Computed values

At the MN12-L level, AlIrLa (space group P-62m) shows a theoretical band gap of 0.00 eV.
At the TASK level, PbSrN2 (space group I-42d) shows a theoretical band gap of 1.21 eV.
At the optB86b-vdW level, ScNi4In (space group Cmmm) shows a theoretical band gap of 0.00 eV.
At the DFT (r2SCAN) level, RuVSi (space group P6_3/mmc) shows a theoretical band gap of 0.00 eV.
At the DD-RSH-CAM level, SnGeO4 (space group I4_1md) shows a theoretical band gap of 4.55 eV.
At the r2SCAN0 level, Bi2MgO6 (space group P-31m) shows a theoretical band gap of 3.14 eV. In the lab, Bi2MgO6 (P42/mnm) shows a band gap of 1.8 eV (powder, optical band gap).
At the DD-r2SCANH level, HfS2 (space group Fd-3m) shows a theoretical band gap of 1.68 eV. Experiment gives HfS2 (phase not stated) a band gap of 1.96 eV (single crystal, 298 K, indirect, E perpendicular to c, optical transmission).
At the HISS level, Ni2CuAl3 (space group Cmmm) shows a theoretical band gap of 0.00 eV.